r²SCAN gives CoVNb in Amm2, #38 a volume of 13.9 A^3/atom.
r²SCAN+rVV10 gives YSc(BO3)2 in R-3 a volume of 10.8 A^3/atom.
r²SCAN gives cubic double perovskite MoCaBa₂O₆ a volume of 14.8 A^3/atom. When it is measured, the volume is 14.71 Å³/atom (diffraction).
r²SCAN gives Al₅Cu₂Ac in Immm, #71 a volume of 18.2 A^3/atom.